Calculated properties

With MVS, we obtain for Ga2Al2P3Sb [Amm2, no. 38] (remark: doubtful) a CBM effective mass of 0.29 m_e. With r²SCAN+SOC, we obtain for In4NP3 [Cm, no. 8] a calculated bandgap energy of 0.0 eV. Calculations on SnSi5N8 [Pm] with r²SCAN yield a calculated lowest direct bandgap of 3.706 eV. Measurements on unstrained Au5Sn (R32) find a band gap of 0 eV (a metal, no gap). With HSE, we obtain for zeta′-Au5Sn (under uniaxial strain of -0.75% in the [0001] direction) a calculated bandgap energy of 0.0 eV. Calculations on CoAsO4 [C2/m, no. 12] with GW (G0W0@r²SCAN) yield a calculated bandgap energy of 3.1 eV. With MACE-MPA-0 (machine-learned potential), we obtain for NbCuIn2 [P4/mmm, no. 123] a C44 of 83.80 GPa, a Poisson's ratio (Voigt–Reuss–Hill average) of 0.285, a polycrystalline longitudinal sound velocity of 4.793 km/s, a polycrystalline transverse sound velocity of 2.630 km/s and a Debye temperature Θ_D from the average sound velocity of 332.7 K. Calculations on Y3NiLi2Al3 [P-62m, no. 189] with r²SCAN yield a D(E) averaged from about 0.2 eV below to about 0.2 eV above E_F of 0.502 states/eV per atom, a spin polarisation near the Fermi level of -23.79 % and a maximum local spin moment of 0.223 μ_B. With GGA-PBEsol, we obtain for LuGaAl2O6 [R3m, no. 160] a C13 of 130.2 GPa, a C33 of 318.2 GPa, a C44 of 107.6 GPa, a Poisson's ratio (Voigt–Reuss–Hill average) of 0.321, a polycrystalline longitudinal sound velocity of 7.017 km/s and a polycrystalline transverse sound velocity of 3.603 km/s. Calculations on Ti2MoAu [Fm-3m, no. 225] with GGA-PBEsol (remark: doubtful: the average over energy may be far from the value at the Fermi level itself, and can even change the other way) yield a D(E) averaged from about 0.2 eV below to about 0.2 eV above E_F of 0.955 states/eV per atom. Experimentally, unstrained ZrNi2Si2 (I4/mmm) has a volume of 13.61 Å³/atom (diffraction). Calculations on ZrNi2Si2 [I4/mmm] (+2.4% biaxial strain in the (001) plane) with r²SCAN yield an atomic volume of 14 Å^3/atom. In experiments on AlAs (F-43m) at ambient pressure, the volume is 22.67 Å³/atom (diffraction). Calculations on WZ aluminum arsenide (at 1 gigapascals) with GGA-PBEsol yield an atomic volume of 23 Å^3/atom. Calculations on Mg4Zn3O7 [I4/mmm, no. 139] with PET-OMAD-S (machine-learned potential) yield a lowest zone-center optical phonon frequency (negative if imaginary) of 94.52 cm⁻¹, a lattice thermal conductivity (κ_xx + κ_yy + κ_zz)/3 at 300 K of 9.344 W m⁻¹ K⁻¹, a κ_L perpendicular to c at 300 K of 10.79 W m⁻¹ K⁻¹ and a directionally averaged lattice thermal conductivity at 300 K without isotope scattering of 9.519 W m⁻¹ K⁻¹.